Computed values

tetragonal Ga4P3Sb (space group I-42m) by GFN1-xTB (tight binding) → atomic volume 23.8 Å3/atom
orthorhombic dilithium oxide (space group Pnma), under biaxial strain of +1.5% in the (100) plane by SevenNet-l3i5+D3(BJ) (machine-learned potential) → atomic volume 7.4 Å3/atom; vs observed: unstrained Li2O (Fm-3m): volume 8.23 Å³/atom (diffraction)
trigonal Hg2MgSTe2 (space group P3m1) by vdW-DF-cx → atomic volume 31.3 Å3/atom
monoclinic Pb2CaTe3 (space group C2/c) by PET-MAD-S 1.6 (machine-learned potential) → atomic volume 34.2 Å3/atom
cubic Ag6PO5Br (space group F-43m) by SG4 → atomic volume 16.0 Å3/atom
trigonal Hg2ZnSSe2 (space group P3m1), P = 3 GPa by r2SCAN meta-GGA → atomic volume 20.4 Å3/atom
rhombohedral Hg4Cd3S3Se4 (space group R3m) by r2SCAN meta-GGA → atomic volume 22.4 Å3/atom
tetragonal PtFe2Mo (space group I-4m2) by SevenNet-l3i5 (machine-learned potential) → atomic volume 13.7 Å3/atom
monoclinic C16H11BrO (space group P2_1/c), P = 1.5 GPa by rVV10 → atomic volume 9.4 Å3/atom; vs observed: C16H11BrO (P21/c) at ambient pressure: volume 10.64 Å³/atom (153 K, diffraction)
triclinic Au2SnH8 (space group P-1), -1.6% strain applied along the [100] axis by r²SCAN+D3(BJ) → atomic volume 11.0 Å3/atom
L12 Pt3Co, under biaxial strain of +2% in the (110) plane by vdW-DF-cx → atomic volume 14.6 Å3/atom; vs observed: unstrained Pt3Co (Pm-3m): volume 14.06 Å³/atom (diffraction)
Hf2MnSe4 (space group C2/m) by r2SCAN meta-GGA → atomic volume 21.8 Å3/atom